DFT results

ordered Rb0.5Na0.5MgSb [P4mm] was studied in SG4, where its volume equals 31.2 Å³/atom. SrAlInSnO6 [R3] was studied in r²SCAN50, where its volume equals 11.7 Å³/atom. In experiments on NbTe2 (C2/m), the volume is 26.20 Å³/atom (diffraction). 1T-NbTe2 [P-3m1] was studied in r²SCAN+rVV10, where its volume equals 27.1 Å³/atom. Within HSE06, NaInSnF6 [P312] (-0.5% biaxial strain in the (0001) plane) is found to have a volume of 18.9 Å³/atom. BaCaCdS3 [Cmcm] was studied in r2SCAN, where its volume equals 26.1 Å³/atom. YCuSn [P63mc] was studied in PBEsol, where its volume equals 20.8 Å³/atom. Within SevenNet-0+D3(BJ) (machine-learned potential), LuCuOS [P4/nmm] (pressurized to 5 GPa) is found to have a volume of 13.6 Å³/atom. Cu2CdPbSe2Te2 [Fmm2] (pressurized to 2 GPa) was studied in PBEsol, where its volume equals 26.5 Å³/atom. Within SCAN0, InAl2NAs2 [P3m1] (+3% isotropic strain within the (0001) plane) is found to have a volume of 20.5 Å³/atom. Experimentally, Fe2B (I4/mcm) has a volume of 9.24 Å³/atom (diffraction). Fe2B [C2/m] was studied in PBEsol, where its volume equals 8.8 Å³/atom. quaternary Heusler MnCoNiSn [F-43m] was studied in PET-OMat-S (machine-learned potential), where its volume equals 13.7 Å³/atom. YScIn2N4 [P4/mmm] (+3.6% biaxial strain in the (001) plane) was studied in HSE06, where its volume equals 13.4 Å³/atom. Within PBE0, AlSbO3 [R3m] is found to have a volume of 11.3 Å³/atom. Within PBEsol, Sc4FeRu3 [Im-3m] is found to have a volume of 15.7 Å³/atom. Within LDA, rock-salt CaSe (uniaxial [111] strain of +0.5%) is found to have a volume of 24.5 Å³/atom. stannite Cu2ZnGeS4 [I-42m] was studied in r2SCAN, where its volume equals 18.5 Å³/atom. LaRu2Si2N [I4/mmm] was studied in r²SCAN+SOC, where its volume equals 16.0 Å³/atom. ScRhCd4 [F-43m] was studied in HSE06, where its volume equals 19.5 Å³/atom. Within PBEsol+D3(BJ), CsGaH4 [F-43m] is found to have a volume of 17.8 Å³/atom. Experiment gives PdO (P42/mmc) a volume of 12.23 Å³/atom (diffraction). Within PBEsol, tetragonal PdO [P42/mmc] is found to have a volume of 12.4 Å³/atom. ordered AlP0.8Sb0.2 [Imm2] was studied in GFN1-xTB (tight binding), where its volume equals 21.9 Å³/atom. Within r²SCAN+SOC, Li2TlAsI6 [R-3] (uniaxial [0001] strain of +1%) is found to have a volume of 38.1 Å³/atom. Within r2SCAN, YPdCu2 [Fm-3m] is found to have a volume of 16.4 Å³/atom. Ag3Pd [I4/mmm] was studied in PET-OMat-S (machine-learned potential), where its volume equals 17.1 Å³/atom.